## Sr₂Au₃Ga [Pmm2], substitutional Si on the Ga site, 1 of 4 replaced
r²SCAN results
substitution energy: 0.14 eV

## MgRu₄FeGa₂ [P4/mmm], substitutional Ge on the Ga site (14-fold site), 1 of 8 replaced
GGA-PBEsol results
remark: not the ground state
DOS near EF (about ±0.4 eV): 0.812 states/eV per atom
spin polarisation near the Fermi level: 9.21 %
net μ_spin per cell: 9.176 Bohr magnetons
maximum local spin moment: 2.358 Bohr magnetons

## spinel GeCu2O4 [I41/amd], Mn substituting for Cu, 1 in 8
GGA-PBEsol results
remark: not the ground state; doubtful: it relaxed to a cell whose proportions differ from the given one's by over 8%
DOS near EF (about ±0.4 eV): 0.249 states/eV per atom
spin polarisation near the Fermi level: -48.30 %
net μ_spin per cell: 9.945 Bohr magnetons
maximum local spin moment: 3.275 Bohr magnetons

## Sc₆InAlN₈ [Cm]
rev-vdW-DF2 results
calculated largest eigenvalue gap in the neighborhood of the Fermi level: 0.586 eV
calculated energy separation between the highest filled and lowest empty states: 0.586 eV

## Al2GaS3 [C2/m]
TASK results
effective mass of electrons: 0.94 m0

## Cd₅Zn₃S₇Se [P3m1], substitutional P on the S site (site 5 of 7), 1 of 21 replaced
HSE results
remark: doubtful: the run may have ended in a false, metastable or unconverged electronic or spin state
calculated largest eigenvalue gap in the neighborhood of the Fermi level: 1.781 eV
net μ_spin per cell: 0.000 Bohr magnetons
maximum local spin moment: 0.108 Bohr magnetons

## HfTi₂Se₆ [P3̄1m], nanosheet, 1-layer-thick film
r2SCAN+rVV10 results
energy of cleavage: 0.33 J/m^2

## TaPt5, (110) film, about 14 Å thick ({311} on the underlying cubic axes)
BEEF-vdW results
work function Φ: 5.53 eV

## L12 AgCu3 [Pm-3m], (111) surface, 8.6 Å film
HSE results
work function Φ: 4.50 eV

## perovskite RbUO₃
GGA-PBEsol results
mean atomic volume: 16.0 A^3/atom
experimental value: volume = 16.15 Å³/atom (diffraction)

## CoNi4Cu5 [C2/m], (100) surface, 6.2 Å film
WC results
DOS near EF (about ±0.2 eV): 1.122 states/eV per atom
spin polarisation near the Fermi level: -65.48 %
maximum local spin moment: 1.735 Bohr magnetons

## LaPdSn2 [Cmcm], (001) surface, 9.3 Å film
r²SCAN results
DOS near EF (about ±0.2 eV): 0.525 states/eV per atom

## ilmenite-type lithium niobate, substitutional Ta on the Li site, 1 of 8 replaced
DFT-LDA results
remark: doubtful: it includes the strain energy of another functional's geometry
substitution energy: 1.78 eV

## Na3BrI2 [I4/mmm]
r2SCAN-L results
remark: doubtful: it includes the strain energy of another functional's geometry
formation energy from the elements: -1.63 eV atom⁻¹

## VRuGa [I4mm], (100) surface, 10.5 Å film
PET-OMat-S (machine-learned potential) results
surface energy γ: 2.26 J/m^2

## NbRu₆Al₅ [C2/m]
HSEsol results
DOS near EF (about ±0.4 eV): 0.462 states/eV per atom